DFT results

compound & space group & theory & volume [Å3/atom] & measured \\
\hline
B2 Ho1 O6 Rb3 & P$\bar{3}$m1 & r²SCAN & 15.9 & - \\
La1 Np1 O6 Sc1 & P$\bar{3}$1c & r2SCAN+U & 15.0 & - \\
C$_2$H$_3$CdCl$_2$N$_3$S & P2$_1$/c & r2SCAN+rVV10 & 14.3 & volume 14.77 Å³/atom (297 K, diffraction) \\
B2 Ca2 Pt7 Sr1 & R$\bar{3}$m & r²SCAN & 16.8 & - \\
Bi2 Rh1 S4 & C2/m & r²SCAN & 22.6 & - \\
Ag5 Al1 & C2/m & r²SCAN & 16.9 & - \\
NbIn & P21/m & r²SCAN & 19.6 & - \\
Ga1 Pt7 & Fm$\bar{3}$m & r²SCAN & 15.1 & - \\
Ba1 Ir2 Zn5 & Immm & r²SCAN & 20.4 & - \\
hexagonal LiZnSb & P6$_3$mc & r²SCAN & 20.2 & - \\
Au1 Ga2 Ni1 Sr1 & P4/nmm & r²SCAN & 19.6 & - \\
V6C2N & P-31m & r²SCAN & 10.6 & - \\
O2 V1 & P1 & r2SCAN+U & 10.2 & O2 V1 (P21/c): volume 9.84 Å³/atom (diffraction) \\
Mn2 Nb1 V1 & Fm$\bar{3}$m & r²SCAN & 14.3 & - \\
Cu2 Mg6 Pt1 & Immm & r²SCAN & 17.7 & - \\
Nd3 Tl5 & Cmcm & r²SCAN & 28.5 & - \\
CuF3 & P6322 & r²SCAN & 10.4 & - \\
Au3 Fr1 Rb2 Sb2 & R$\bar{3}$m & r2SCAN+rVV10 & 33.5 & - \\
Sr2Ga3Si & Fmmm & r²SCAN & 24.8 & - \\
LiC$_5$H$_3$O$_2$N$_4$·2H$_2$O & P1 & r2SCAN+rVV10 & 8.9 & volume 9.40 Å³/atom (293 K, diffraction) \\
C$_6$H$_{18}$FeHgN$_4$S$_5$Sb$_2$ & P$\bar{1}$ & r2SCAN+rVV10 & 11.6 & volume 11.86 Å³/atom (296 K, diffraction) \\
Au1 O2 Zn1 & P$\bar{1}$ & r²SCAN & 12.4 & - \\
Sb1 Sr1 & P$\bar{6}$2m & r2SCAN+rVV10 & 37.1 & - \\
Cr1 Mn1 Ti1 & Imma & r²SCAN & 13.3 & - \\
V8Mo4Cr & C2/m & r²SCAN & 13.8 & - \\
PdTe2 & Pa-3 & r²SCAN & 24.7 & PdTe2 (P-3m1): volume 23.90 Å³/atom (113 K, diffraction) \\
Cd1 Ge1 O5 Pb1 & C2/c & r²SCAN & 13.5 & - \\
Cl7 Cs1 Cu4 & Pmn2$_1$ & r2SCAN+U+rVV10 & 23.7 & - \\
Ca1 Ni2 Sb2 & C2/m & r²SCAN & 20.2 & - \\
Co5 Pt1 S8 & F$\bar{4}$3m & r²SCAN & 15.2 & - \\
In4 Sn5 & C2/m & r²SCAN & 27.2 & - \\
TiZn$_2$ Laves phase & - & r²SCAN & 14.8 & volume 15.19 Å³/atom (diffraction) \\